Simulation summary

AuCuHgI4 [P222]
functional: GGA-PBEsol
calculated smallest direct gap: 0.645 eV

InGaSSe [P3m1], +3.6% biaxial strain in the (0001) plane
functional: PBE+D3(BJ)
remark: doubtful: the gap is so narrow that the bands may be crossed or inverted
calculated smallest direct gap: 0.194 eV

WMoO6 [P4cc], -1% biaxial strain in the (100) plane
functional: GGA-PBEsol
calculated smallest direct gap: 0.827 eV

MgO2Zn [Cm], +1.5% (001) biaxial strain
functional: PBEsol+D3(BJ)
calculated smallest direct gap: 1.806 eV
lab value: MgO2Zn (alloy, P63mc): band gap 4.5 eV (film)

BaHf2O6Sr [I-42m], +2% (110) biaxial strain
functional: PBEsol0
calculated smallest direct gap: 5.843 eV

WO3 (tungsten trioxide) [P1], -1.5% (001) biaxial strain
functional: GGA-PBE
calculated smallest direct gap: 2.717 eV
lab value: unstrained WO3 (P21/c): smallest direct gap 3.5 eV (direct optical gap, photoelectrochemical)

MoO12W3 [Pmm2], -0.8% (001) biaxial strain
functional: HSE06@PBE
calculated smallest direct gap: 1.984 eV

FePS3 [C2/m], +2.4% biaxial strain in the (001) plane, other dimensions held
functional: HSE
remark: not the ground state
calculated smallest direct gap: 2.745 eV
largest spin moment on one atom: 3.540 μB
lab value: unstrained FePS3 (monoclinic layered, C2/m): ordered moment 4.52 μB (single crystal, for Fe, 2 K, single-crystal neutron diffraction)

cubic lead zirconate [Pm-3m]
functional: HSEsol
calculated smallest direct gap: 3.368 eV

BiNbO6Pb2 [Amm2]
functional: AM05
calculated smallest direct gap: 1.759 eV

Ga2SeS [P-6m2], -2.4% uniaxial strain along [11-20], other dimensions held
functional: HSE06@PBE
calculated smallest direct gap: 2.032 eV

ZnCdSn2O6 [R3]
functional: GGA-PBE
calculated smallest direct gap: 1.172 eV